[DFT (PBE)] CaCO3 (Pnma), +1.6% biaxial strain in the (001) plane: volume = 13.0 Å³/atom [expt.: unstrained CaCO3 (Pnma): volume = 11.35 Å³/atom (diffraction)]
[PBE+D3(BJ)] trigonal Mo2PtS8Ti (P3m1, #156), biaxially strained by +1% in the (0001) plane: strain normal to the (0001) plane = -0.503 %
[rev-vdW-DF2] trigonal MoPt2Se6 (P-3m1, #164) (remark: doubtful): density of states within about 0.2 eV of the Fermi level = 0.260 states/eV per atom
[r2SCAN meta-GGA] rhombohedral calcium titanate (R3m, #160): electron effective mass = 0.94 m_e
[PET-MAD-S 1.6 (machine-learned potential)] monoclinic C5GeSi5Sn (Pm, #6), biaxially strained by +2% in the (001) plane: volume = 12.9 Å³/atom
[MACE-MPA-0 (machine-learned potential)] hexagonal As2In2Sr (P63/mmc, #194), uniaxial [11-20] strain of -3.6%, laterally clamped: energy relative to the unstrained cell = 9.715 meV/atom, uniaxial stress, positive in tension = -3.036 GPa
[DFT (PBEsol)] GaAlSb2 (R3m), -0.75% uniaxial strain along [0001]: lattice constant a = 4.351 Å, lattice constant c = 21.11 Å, density = 4.898 g/cm³, mean distance to the nearest neighbour = 2.649 Å, shortest distance from Ga to its first shell of neighbours = 2.641 Å, longest distance from Ga to its first shell of neighbours = 2.655 Å
[DFT (PBE)] TaNbRu2 (Pmmm): lattice constant a = 3.060 Å, lattice constant b = 3.403 Å, lattice constant c = 6.134 Å, density = 12.37 g/cm³, mean distance to the nearest neighbour = 2.751 Å
[DFT (PBEsol)] BiMn2SbO6 (R3), +2.25% biaxial strain in the (0001) plane: volume = 12.4 Å³/atom
[WC] BaCaTi2O6 (P4mm) (remark: doubtful: it relaxed to a cell whose proportions differ from the given one's by over 8%): volume = 12.1 Å³/atom
[DFT (PBEsol)] ScGa3O6 (R3) (remark: doubtful): hole mass (harmonic mean over directions) = 2.268 m_e
[r2SCAN+rVV10] gallium telluride, isolated sheet, under an in-plane biaxial strain of +2%: hole mass (harmonic mean over directions) = 1.478 m_e